Simulation summary

crystal; symmetry; system; functional; remark; result; experimental value
MgBr2; R-3m; -; rev-vdW-DF2; without LO-TO splitting; ω_max(Γ) 297 1/cm; -
IrLaSiN; P4/nmm; -; MACE-MPA-0 (machine-learned potential); -; "single-crystal elastic constant C44 61.47 GPa; polycrystalline Poisson's ratio ν (Hill average) 0.295; longitudinal sound speed in the polycrystalline material 4.862 km/s; transverse wave speed c_T in a polycrystalline solid 2.622 km/s; elastic Debye temperature θ_D 340.5 K"; -
Y2Mg3O6; R3m; -; MACE-MPA-0+D3(BJ) (machine-learned potential); -; lowest zone-center optical phonon frequency (negative if imaginary) 63.23 1/cm; -
In2SrP2; R-3m; -; r²SCAN; without LO-TO splitting; ω_max(Γ) 279 1/cm; -
TiZrHf2N4; Pmmm; -; vdW-DF-cx; -; calculated bandgap energy 0.00 eV; -
chalcostibite CuSbS2; -; ε_biax = +1.2% in the (100) plane; GGA-PBEsol; without LO-TO splitting; ω_max(Γ) 332 1/cm; CuSbS2 (orthorhombic chalcostibite, Pnma): highest zone-centre phonon = 332 cm⁻¹ (film, Raman spectroscopy)
LuSc3GaN5; R3m; -; GGA-PBEsol; -; lowest zone-center optical phonon frequency (negative if imaginary) 79.98 1/cm; -
AlCuW; Fmmm; -; SevenNet-0 (machine-learned potential); doubtful: it relaxed to a cell whose proportions differ from the given one's by over 8%; bulk modulus K 191 GPa; -
Au5Ti; Cmmm; -; CHGNet 0.3.0 (machine-learned potential); -; lowest zone-center optical phonon frequency (negative if imaginary) 21.83 1/cm; -
Hf2PbSrO6; Imm2; -; SevenNet-0+D3(BJ) (machine-learned potential); -; volume 13.8 Å³ per atom; -
SiGe4C; P3m1; +0.75% uniaxial strain along [1-100]; r²SCAN; -; "a 3.768 angstrom; cell parameter along the c axis 9.225 angstrom; density ρ 4.864 g cm⁻³; ⟨d_NN⟩ 2.208 angstrom; distance from carbon to the closest atom in its first coordination shell 1.987 angstrom; maximum first-shell C–neighbour separation r_max 2.264 angstrom"; -
Al2In2As3Sb; R3m; -; LAK; -; calculated bandgap energy 0.28 eV; -
VCrNi8; P4/m; -; r²SCAN; -; volume 10.6 Å³ per atom; -
GaNaAs; C2/m; ε_biax = -1% in the (001) plane; BEEF-vdW; doubtful: the pseudopotential, basis or grid may have caused an error; lowest zone-center optical phonon frequency (negative if imaginary) 29.23 1/cm; -
Al4Se3S3; Cm; -; revPBE0; -; calculated bandgap energy 3.11 eV; -
TaInO4; F-43m; -; LDA; -; "ε_∞ (isotropic average) 2.300; long-wavelength index of refraction (isotropic average) 1.517; refractive index difference n_e − n_o 0.000"; -
Al5N2As2Sb; R3m; -; PET-OMAD-S (machine-learned potential); -; lowest zone-center optical phonon frequency (negative if imaginary) 35.52 1/cm; -
W2O2I7Br; P1; -; rVV10; -; volume 30.9 Å³ per atom; -
Cu2Hf; P6/mmm; -; LDA; -; "near-Fermi-level density of states (DOS, window half-width ≈ 0.2 eV) 0.472 states/eV per atom; ⟨v_F⟩ 4.658 10⁵ m/s"; -
AlIn4PAs4; Imm2; at p = 1.5 GPa; GGA-PBEsol; -; volume 25.8 Å³ per atom; -
HgPb2ZnTe4; C2/m; -; r2SCAN+rVV10; doubtful: it includes the strain energy of another functional's geometry; ΔE_f -0.28 eV per atom; -
B2AlInPAs3; Cm; -; SevenNet-0 (machine-learned potential); -; "transverse wave speed c_T in a polycrystalline solid 2.557 km/s; elastic Debye temperature θ_D 319.8 K"; -
MoHgO4; C2/c; +2.4% equibiaxial strain in (100), other strain components zero; GGA-PBEsol; without LO-TO splitting; ω_max(Γ) 915 1/cm; -
TaWRu4Pt2; I4/mmm; -; r²SCAN; without LO-TO splitting; ω_max(Γ) 255 1/cm; -